ZrTi4N5 (Immm) was studied in PET-OMAD-S (machine-learned potential), where its volume equals 9.8 Å³/atom. Mo3WO8 (P2/m) was studied in PBEsol, where its energy of formation equals -2.01 eV/atom. Within MACE-MPA-0 (machine-learned potential), TiMoC (P3m1) is found to have a lowest optical phonon at the zone centre (negative if imaginary) of 149.8 cm⁻¹. TiSiC2 (P63mc) was studied in BLYP, where its calculated smallest direct gap equals 1.274 eV. When GeS0.5Se0.5 (alloy, Pnma) is measured, the band gap is 1.28 eV (optical absorption). Within PBEsol, ordered GeS<sub>0.5</sub>Se<sub>0.5</sub> (Pmn2<sub>1</sub>) is found to have a calculated band gap of 0.96 eV. Within PBEsol, BaAl<sub>2</sub>HfO<sub>6</sub> (Imm2) is found to have a mean electron mass of 1.50 m_e. Within r2SCAN, Ru<sub>2</sub>FeBi (Fm-3m) (remark: without LO-TO splitting) is found to have a top optical phonon of 178 cm-1. Within PBEsol, Pb8S3Se5 (Pmmm) (remark: doubtful: the gap is so narrow that the bands may be crossed or inverted) is found to have a calculated band gap of 0.09 eV. Zn<sub>6</sub>WTeN<sub>8</sub> (Pm) (under uniaxial strain of -2.4% in the [001] direction) was studied in PBE, where its volume equals 12.8 Å³/atom. Within PBE, MnFe<sub>2</sub>Ni<sub>2</sub> (P4/mmm) (under uniaxial strain of -1.5% in the [001] direction) (remark: doubtful) is found to have a mean transverse strain of 0.676 %. Within PBE, LiV<sub>2</sub>O<sub>4</sub> (P2<sub>1</sub>/m) (under uniaxial strain of -3% in the [001] direction) is found to have a net moment of 0.43 μB/atom. Experiment gives unstrained Li (Fm-3m) a volume of 21.35 Å³/atom (diffraction). Within PET-MAD-S 1.6 (machine-learned potential), fcc Li ((111) in-plane biaxial strain of +2%) is found to have a volume of 21.7 Å³/atom.